Calculations on triclinic HfTiSn$_{2}$S$_{4}$Se$_{4}$ (P1) with HSE06+D3(BJ) yield a volume of 22.4 Å³ per atom.
Experiment gives K (Im-3m) a volume of 72.23 Å³/atom (78 K, diffraction). Calculations on hcp K with vdW-DF-cx yield a volume of 63.1 Å³ per atom.
With TM, we obtain for rhombohedral Bi$_{2}$PbSnO$_{6}$ (R-3) a theoretical smallest direct gap of 1.716 eV.
Calculations on rhombohedral Mg$_{3}$Nb$_{2}$ (R-3m) with DFT (LDA) yield a density of states within about 0.2 eV of the Fermi level of 0.748 states/eV per atom.
Calculations on monoclinic KLiCdO$_{2}$ (C2/m) with vdW-DF-C09 yield an electron effective mass of 0.37 electron masses.
Calculations on Cs3TaS2Se2 (Fmm2) (+1% biaxial strain in the (001) plane) with MACE-MPA-0 (machine-learned potential) yield an energy relative to the unstrained cell of 0.790 meV/atom and a mean in-plane stress, positive in tension of 0.311 GPa.
With vdW-DF-C09, we obtain for rhombohedral CdPbS$_{2}$ (R3m) a volume of 29.3 Å³ per atom.
Calculations on Cd2Ge2P3As (C2) with DFT-PBEsol yield a hole mass (harmonic mean over directions) of 0.104 m_e, a shear modulus (Hill average) of 34.88 GPa, a Young's modulus (Hill average) of 89.77 GPa, a Poisson's ratio (Hill average) of 0.287, a longitudinal speed of sound in a polycrystal of 4.879 km/s and a transverse speed of sound in a polycrystal of 2.668 km/s.
Calculations on orthorhombic AlTaO$_{4}$ (Cmmm) (in the GaTaO$_{4}$ lattice) with DFT-PBEsol yield a mean distance to the nearest neighbour of 1.980 Å and a mean distance from the Al site to its 6 nearest neighbours of 1.981 Å.
Calculations on tetragonal BaInGa$_{3}$ (I-4m2) (ε$_{biax}$ = +3% in the (001) plane) with MS2 yield a volume of 24.6 Å³ per atom.
Calculations on trigonal CsAg$_{3}$Se$_{2}$ (P-3m1) with r2SCAN+D3(BJ) yield a theoretical band gap of 2.21 eV.
Calculations on orthorhombic GaAlBAs$_{3}$ (Imm2) with DFT-PBEsol (remark: without LO-TO splitting) yield a highest zone-center phonon of 582 cm⁻¹.
With DFT (LDA), we obtain for L21 TaCo$_{2}$Al a theoretical band gap of 0.00 eV.
Calculations on Ba2YS3 (P-3m1) with PET-OMat-S (machine-learned potential) yield a volume of 28.4 Å³ per atom.
Calculations on cubic MgPtAs (F-43m) with N12 yield a formation energy of -0.48 eV per atom.
With DFT (r2SCAN), we obtain for orthorhombic Cu$_{4}$TiTe$_{2}$S$_{2}$ (Fmm2) an electron effective mass of 0.64 electron masses.
With PET-OMAD-S (machine-learned potential), we obtain for monoclinic CuAg$_{2}$Sn (C2/m) a highest zone-centre vibration of the computed cell of 181.2 cm⁻¹.
Calculations on SrCdO₂ (R-3m) with DFT (r2SCAN) yield a volume of 14.9 Å³ per atom.
Calculations on In3AlPSb3 (Amm2) with DFT-PBEsol yield a volume of 30.8 Å³ per atom.
Calculations on rhombohedral Mg$_{2}$LuNbO$_{6}$ (R3) with r2SCAN50 yield a theoretical band gap of 8.89 eV.
Calculations on monoclinic Cu$_{2}$Ga$_{2}$Se$_{3}$Te (C2) (shear strain of +3.6% between the [100] and [010] directions) with SevenNet-l3i5 (machine-learned potential) yield an energy relative to the unstrained cell of 2.970 meV/atom and a shear stress of 1.106 GPa.
With WC, we obtain for tetragonal Zr$_{4}$CN (I-4m2) a density of states within about 0.2 eV of the Fermi level of 0.567 states/eV per atom.
With DFT-PBEsol, we obtain for cubic LiScPtSi (F-43m) (ε$_{biax}$ = -2% in the (001) plane) a volume of 14.2 Å³ per atom.
With DFT (LDA), we obtain for tetragonal Mg$_{2}$YNi$_{2}$ (I4/mmm) a theoretical band gap of 0.00 eV.